Calculated properties

Calculations on BaP15 (P-1) (T = 300 K) with r²SCAN+rVV10 (remark: metallic, and in good metals electrons carry most of the heat; the lattice part leaves out scattering by electrons, so may be too high) yield a phonon thermal conductivity of 3.1 W/mK, an isotopically pure lattice thermal conductivity of 3.1 W/mK, a κL at 100 nm grain size of 2.2 W/mK, a lattice thermal diffusivity (D_lat) of 1.9 mm²/s, a CV per unit volume of 1.60 MJ/(m³ K) and a heat-capacity-weighted anharmonic linewidth-to-frequency ratio in percent of 1.3.
With r²SCAN+U, we obtain for ZnIn2VO6 (P1) (T = 300 K) a phonon thermal conductivity of 5.7 W/mK, an isotopically pure lattice thermal conductivity of 5.7 W/mK, a κL at 100 nm grain size of 3.6 W/mK, a lattice thermal diffusivity (D_lat) of 2.0 mm²/s, a CV per unit volume of 2.81 MJ/(m³ K) and a heat-capacity-weighted anharmonic linewidth-to-frequency ratio in percent of 2.5.
Calculations on Sr2CoInO5 (Cmc2_1) (T = 300 K) with r²SCAN+U yield a lattice contribution to the thermal conductivity parallel to a of 4.8 W/mK, a b-axis lattice thermal conductivity of 2.2 W/mK and a c-axis phonon thermal conductivity kph of 2.3 W/mK.
Calculations on MgScO(BO3) (Pnma) (at 300 K) with DFT-r2SCAN yield a phonon thermal conductivity of 6.5 W/mK, an isotopically pure lattice thermal conductivity of 6.6 W/mK, a κL at 100 nm grain size of 4.8 W/mK, a lattice thermal diffusivity (D_lat) of 2.4 mm²/s, a CV per unit volume of 2.67 MJ/(m³ K) and a heat-capacity-weighted anharmonic linewidth-to-frequency ratio in percent of 2.4.
With DFT-r2SCAN, we obtain for MgHfN2 (Pnma) (T = 300 K) a phonon thermal conductivity of 23 W/mK, an isotopically pure lattice thermal conductivity of 23 W/mK, a κL at 100 nm grain size of 9.4 W/mK, a lattice thermal diffusivity (D_lat) of 9.7 mm²/s, a CV per unit volume of 2.37 MJ/(m³ K) and a heat-capacity-weighted anharmonic linewidth-to-frequency ratio in percent of 0.99.
With DFT-r2SCAN, we obtain for KLuO2 (R-3m) (T = 300 K) a lattice contribution to the thermal conductivity parallel to a of 13 W/mK, a b-axis lattice thermal conductivity of 13 W/mK and a c-axis phonon thermal conductivity kph of 4.2 W/mK.
Calculations on MnGa2MoO6 (C2/c) (T = 600 K) with r²SCAN+U yield a lattice contribution to the thermal conductivity parallel to a of 4.5 W/mK, a b-axis lattice thermal conductivity of 4.7 W/mK and a c-axis phonon thermal conductivity kph of 6.3 W/mK.
Calculations on Ba2SrFe2O6 (I4/mmm) (T = 600 K) with r²SCAN+U yield a lattice contribution to the thermal conductivity parallel to a of 3.3 W/mK, a b-axis lattice thermal conductivity of 3.3 W/mK and a c-axis phonon thermal conductivity kph of 2.0 W/mK.
Calculations on Ba3GaN3 (P6_3/m) (T = 300 K) with DFT-r2SCAN yield a lattice contribution to the thermal conductivity parallel to a of 1.8 W/mK, a b-axis lattice thermal conductivity of 1.8 W/mK and a c-axis phonon thermal conductivity kph of 3.3 W/mK.
Calculations on Cr2SeS3 (P3m1) (at 600 K) with r²SCAN+rVV10 yield a lattice contribution to the thermal conductivity parallel to a of 25 W/mK, a b-axis lattice thermal conductivity of 25 W/mK and a c-axis phonon thermal conductivity kph of 0.54 W/mK.
Calculations on MgTeO4 (P2/c) (T = 300 K) with DFT-r2SCAN yield a phonon thermal conductivity of 13 W/mK, an isotopically pure lattice thermal conductivity of 13 W/mK, a κL at 100 nm grain size of 7.6 W/mK, a lattice thermal diffusivity (D_lat) of 4.7 mm²/s, a CV per unit volume of 2.68 MJ/(m³ K) and a heat-capacity-weighted anharmonic linewidth-to-frequency ratio in percent of 1.0.
Calculations on CaMg2AsP (P3m1) (at 300 K) with DFT-r2SCAN yield a lattice contribution to the thermal conductivity parallel to a of 6.5 W/mK, a b-axis lattice thermal conductivity of 6.5 W/mK and a c-axis phonon thermal conductivity kph of 4.7 W/mK.
With r²SCAN+rVV10, we obtain for Cs3SbS4 (Pnma) (at 300 K) a phonon thermal conductivity of 0.29 W/mK, an isotopically pure lattice thermal conductivity of 0.29 W/mK, a κL at 100 nm grain size of 0.27 W/mK, a lattice thermal diffusivity (D_lat) of 0.26 mm²/s, a CV per unit volume of 1.09 MJ/(m³ K) and a heat-capacity-weighted anharmonic linewidth-to-frequency ratio in percent of 7.0.
Calculations on Al2TeSe2 (I4_1md) (T = 600 K) with r²SCAN+rVV10 yield a lattice contribution to the thermal conductivity parallel to a of 1.7 W/mK, a b-axis lattice thermal conductivity of 1.7 W/mK and a c-axis phonon thermal conductivity kph of 1.9 W/mK.
Calculations on Ba2Ta15O32 (R-3) (T = 300 K) with DFT-r2SCAN (remark: metallic, and in good metals electrons carry most of the heat; the lattice part leaves out scattering by electrons, so may be too high) yield a lattice contribution to the thermal conductivity parallel to a of 2.5 W/mK, a b-axis lattice thermal conductivity of 2.5 W/mK and a c-axis phonon thermal conductivity kph of 2.0 W/mK.
With DFT-r2SCAN, we obtain for MgRuIrO6 (P-31c) (at 300 K) (remark: metallic, and in good metals electrons carry most of the heat; the lattice part leaves out scattering by electrons, so may be too high) a phonon thermal conductivity of 20 W/mK, an isotopically pure lattice thermal conductivity of 20 W/mK, a κL at 100 nm grain size of 9.4 W/mK, a lattice thermal diffusivity (D_lat) of 6.7 mm²/s, a CV per unit volume of 3.01 MJ/(m³ K) and a heat-capacity-weighted anharmonic linewidth-to-frequency ratio in percent of 0.88.
Calculations on Sr2CaBi2 (P-3m1) (T = 300 K) with r²SCAN+rVV10 yield a lattice contribution to the thermal conductivity parallel to a of 1.3 W/mK, a b-axis lattice thermal conductivity of 1.3 W/mK and a c-axis phonon thermal conductivity kph of 1.5 W/mK.
With DFT-r2SCAN, we obtain for Sr2ScSbO6 (P2_1/c) (T = 300 K) a lattice contribution to the thermal conductivity parallel to a of 3.4 W/mK, a b-axis lattice thermal conductivity of 3.8 W/mK and a c-axis phonon thermal conductivity kph of 3.3 W/mK.
Calculations on MnAlCr4S8 (F-43m) (T = 600 K) with DFT-r2SCAN (remark: metallic, and in good metals electrons carry most of the heat; the lattice part leaves out scattering by electrons, so may be too high) yield a phonon thermal conductivity of 4.6 W/mK, an isotopically pure lattice thermal conductivity of 4.6 W/mK, a κL at 100 nm grain size of 2.9 W/mK, a lattice thermal diffusivity (D_lat) of 2.1 mm²/s, a CV per unit volume of 2.21 MJ/(m³ K) and a heat-capacity-weighted anharmonic linewidth-to-frequency ratio in percent of 2.0.
With DFT-r2SCAN, we obtain for Ca2MgAsP (Cmc2_1) (T = 300 K) a lattice contribution to the thermal conductivity parallel to a of 4.7 W/mK, a b-axis lattice thermal conductivity of 2.7 W/mK and a c-axis phonon thermal conductivity kph of 3.3 W/mK.
With DFT-r2SCAN, we obtain for M-type GdTaO4 (T = 600 K) a lattice contribution to the thermal conductivity parallel to a of 3.3 W/mK, a b-axis lattice thermal conductivity of 2.4 W/mK and a c-axis phonon thermal conductivity kph of 3.4 W/mK.
With r²SCAN+rVV10, we obtain for wurtzite InSb (T = 300 K) a lattice contribution to the thermal conductivity parallel to a of 12 W/mK, a b-axis lattice thermal conductivity of 12 W/mK and a c-axis phonon thermal conductivity kph of 11 W/mK. Experiment gives InSb (F-43m) a thermal conductivity of 0.18 W/(cm K), or 18 W/(m K) (300 K) and a thermal conductivity of 17.5 W/(m K) (polycrystal, 300 K, less the electrons' part).
With r²SCAN+rVV10, we obtain for CaAl2Se4 (Cccm) (T = 600 K) a phonon thermal conductivity of 1.2 W/mK, an isotopically pure lattice thermal conductivity of 1.2 W/mK, a κL at 100 nm grain size of 1.0 W/mK, a lattice thermal diffusivity (D_lat) of 0.75 mm²/s, a CV per unit volume of 1.62 MJ/(m³ K) and a heat-capacity-weighted anharmonic linewidth-to-frequency ratio in percent of 4.5.
With r²SCAN+rVV10, we obtain for Sr6Se5S (C2/m) (T = 300 K) a phonon thermal conductivity of 9.1 W/mK, an isotopically pure lattice thermal conductivity of 9.3 W/mK, a κL at 100 nm grain size of 5.7 W/mK, a lattice thermal diffusivity (D_lat) of 6.8 mm²/s, a CV per unit volume of 1.34 MJ/(m³ K) and a heat-capacity-weighted anharmonic linewidth-to-frequency ratio in percent of 0.80.
Calculations on LaGaSe2 (Cm) (T = 600 K) with r²SCAN+rVV10 yield a phonon thermal conductivity of 1.3 W/mK, an isotopically pure lattice thermal conductivity of 1.3 W/mK, a κL at 100 nm grain size of 1.0 W/mK, a lattice thermal diffusivity (D_lat) of 0.76 mm²/s, a CV per unit volume of 1.66 MJ/(m³ K) and a heat-capacity-weighted anharmonic linewidth-to-frequency ratio in percent of 4.0.
With r²SCAN+rVV10, we obtain for ordered CrSI0.5Br0.5 (Pmm2) (T = 600 K) a lattice contribution to the thermal conductivity parallel to a of 6.3 W/mK, a b-axis lattice thermal conductivity of 4.2 W/mK and a c-axis phonon thermal conductivity kph of 0.37 W/mK.
Calculations on CaZnO2 (Pna2_1) (T = 300 K) with DFT-r2SCAN yield a phonon thermal conductivity of 6.6 W/mK, an isotopically pure lattice thermal conductivity of 6.7 W/mK, a κL at 100 nm grain size of 5.0 W/mK, a lattice thermal diffusivity (D_lat) of 2.7 mm²/s, a CV per unit volume of 2.40 MJ/(m³ K) and a heat-capacity-weighted anharmonic linewidth-to-frequency ratio in percent of 2.7.
Calculations on Sr4HfO6 (R-3c) (T = 300 K) with DFT-r2SCAN yield a lattice contribution to the thermal conductivity parallel to a of 2.5 W/mK, a b-axis lattice thermal conductivity of 2.5 W/mK and a c-axis phonon thermal conductivity kph of 3.8 W/mK.
Calculations on CaCr2O4 (Pnma) (T = 300 K) with r²SCAN+U yield a phonon thermal conductivity of 20 W/mK, an isotopically pure lattice thermal conductivity of 21 W/mK, a κL at 100 nm grain size of 12 W/mK, a lattice thermal diffusivity (D_lat) of 6.8 mm²/s, a CV per unit volume of 2.99 MJ/(m³ K) and a heat-capacity-weighted anharmonic linewidth-to-frequency ratio in percent of 0.69.
With DFT-r2SCAN, we obtain for Zn4BeS5 (I-4m2) (T = 600 K) a lattice contribution to the thermal conductivity parallel to a of 9.1 W/mK, a b-axis lattice thermal conductivity of 9.1 W/mK and a c-axis phonon thermal conductivity kph of 6.8 W/mK.
Calculations on Ba6P3O (Cmc2_1) (T = 300 K) with r²SCAN+rVV10 (remark: metallic, and in good metals electrons carry most of the heat; the lattice part leaves out scattering by electrons, so may be too high) yield a phonon thermal conductivity of 1.1 W/mK, an isotopically pure lattice thermal conductivity of 1.1 W/mK, a κL at 100 nm grain size of 0.84 W/mK, a lattice thermal diffusivity (D_lat) of 1.0 mm²/s, a CV per unit volume of 1.10 MJ/(m³ K) and a heat-capacity-weighted anharmonic linewidth-to-frequency ratio in percent of 3.1.
Calculations on KLiSi2O5 (P2_1) (T = 600 K) with DFT-r2SCAN yield a lattice contribution to the thermal conductivity parallel to a of 0.99 W/mK, a b-axis lattice thermal conductivity of 2.2 W/mK and a c-axis phonon thermal conductivity kph of 2.0 W/mK.